DFT results

[r2SCAN+rVV10] Y6RhBi2 (P-62m): Fermi-level density of states = 0.51 per eV per atom
[r²SCAN] Sr6GaSi2 (Immm): logarithmic volume derivative of the magnetic moment = -0.09, bulk modulus −V(∂P/∂V) = 25.4 GPa
[HSE] Cs3K2CuSb2 (R-3m): theoretical lowest direct bandgap = 2.15 eV, theoretical band gap with SOC = 1.71 eV, theoretical minimum vertical band gap in the presence of SOC = 1.98 eV
[r2SCAN+rVV10 shifted to the HSE06 gap] Fr2KHoCl6 (Fm-3m): direct absorption onset at α = 10 μm⁻¹ = 6.85 eV, α at 589 nm (direct transitions only) = 0.00 per μm, theoretical maximum power conversion efficiency of a 0.5 μm thick solar cell from direct absorption = 0.0 %
[r2SCAN+rVV10 shifted to the HSE06 gap] C5H13ClN2O2 (P21): direct absorption onset at α = 1 μm⁻¹ = 6.72 eV, theoretical offset of the absorption onset above the band gap = 0.05 eV, direct absorption onset at α = 10 μm⁻¹ = 7.51 eV, α at 589 nm (direct transitions only) = 0.00 per μm, theoretical maximum power conversion efficiency of a 0.5 μm thick solar cell from direct absorption = 0.0 %
[r2SCAN+rVV10] C16H8Br4I3S12 (P-1): intraband plasma frequency = 0.73 eV, root-mean-square Fermi velocity = 1.68 ×10⁵ m/s, bulk resistivity × electron mean free path = 162 ×10⁻¹⁶ Ω m², minimum plasma frequency = 0.06 eV, ħω_p (max) = 1.19 eV, ρλ along the most favorable axis = 63.5 ×10⁻¹⁶ Ω m²
[r²SCAN] SnO (P212121): compression modulus = 25 GPa [experiment: SnO (P4/nmm): bulk modulus 35 GPa (powder, energy-dispersive X-ray diffraction under pressure)]
[r²SCAN] RbK2GeF8 (P2/m): mean Bader charge on rubidium atoms = 0.93 e, mean Bader charge on potassium atoms = 0.91 e, mean Bader charge on germanium atoms = 2.78 e, mean Bader charge on fluorine atoms = -0.69 e